First-principles data

tungsten molybdenum silicide WMo2Si6 (C222), (001) slab, 19.6 Å thick layer / LDA / theoretical band gap: 0.00 eV
ordered GaAs0.8Sb0.2(010) (Cm), 8.3 Å thick layer / PET-MAD-S 1.6 (machine-learned potential) / surface energy per unit area: 0.63 J m⁻²
SrZrIn6 intermetallic (P4/mmm), aluminum substitutional on indium (next to 8 In, 2 Sr and 2 Zr), Al doping level: 16.7% / r²SCAN / unit-cell parameter a: 4.575 angstrom / lattice parameter c: 9.184 angstrom / average of the 12 shortest interatomic distances from the doping site: 3.203 angstrom / per-atom volume change ΔV/V0: -3.642 %
tetragonal ZrO2, scandium substitutional on zirconium, 1 in every 8 substituted / GGA-PBEsol (remark: doubtful) / cell spin magnetic moment: 0.264 Bohr magnetons / maximum local spin moment: 0.020 Bohr magnetons
Pd3Ni4 intermetallic (R-3m), lithium substitutional on palladium (next to 3 Ni and 9 Pd), Li doping level: 16.7% / GGA-PBE / electronic density of states near the Fermi level (within about 0.4 eV): 1.404 states/eV per atom / spin polarisation near the Fermi level: -53.25 % / cell spin magnetic moment: 5.975 Bohr magnetons / maximum local spin moment: 0.785 Bohr magnetons
Mg3CdTe4 (P-43m), neutral Te interstitial, 32-atom cell / HSE06@PBE / theoretical largest Eg near the Fermi energy: 2.225 eV / theoretical HOMO-LUMO gap: 2.225 eV [experiment: Mg3CdTe4 (alloy, F-43m): band gap = 2.8 eV (film)]
Al4As2S3 (P-6m2) / GGA-PBE / single-crystal elastic constant C44: 0.92 GPa / largest normal-mode wavenumber at the simulation cell's Brillouin-zone center: 367.8 cm⁻¹
Mg2Cd2HgTe2Se3 (P1) / r²SCAN+D3(BJ)-ATM / cell volume per atom: 30.1 Å³ per atom
BN (P-6m2) / LDA / cell volume per atom: 8.6 Å³ per atom [experiment: BN (F-43m): volume = 5.91 Å³/atom (diffraction)]
Ba2BiSbO4Cl2 (Amm2), neutral Cl vacancy (4-fold site), 30-atom cell, from the pure elements / r²SCAN / defect formation energy: 4.43 eV
ordered Li2Ge0.5Si0.5S3(010) (Cm), 5.9 Å thick layer / HSEsol / electron affinity χ: 3.06 eV
ordered In0.5Ga0.5Te(11-20) (R-3m), 6.3 Å thick layer / RPBE / surface energy per unit area: 0.19 J m⁻²